Calculations on Li2TaNbO6 (R3) with DFT (PBEsol) yield a reciprocal of the direction-averaged inverse hole effective mass of 1.843 m_0. With r2SCAN meta-GGA, we obtain for Ca2Au2Pb (P4/mbm) (-1% uniaxial strain along [110]) an atomic volume of 25.0 Å³/atom. Experimentally, unstrained Ca2Au2Pb (P4/mbm) has a volume of 24.72 Å³/atom (293 K, diffraction). With DFT (PBEsol), we obtain for tetragonal HfSn3O8 (P-4m2) an a-axis lattice constant of 3.561 Å, a c-axis length of 10.69 Å, a mass density of 8.121 g/cm³ and an average nearest-neighbor distance of 2.037 Å. With WC, we obtain for fluorite-type CoSi2 (Fm-3m) an atomic volume of 12.6 Å³/atom. In the lab, it shows a volume of 12.87 Å³/atom (diffraction).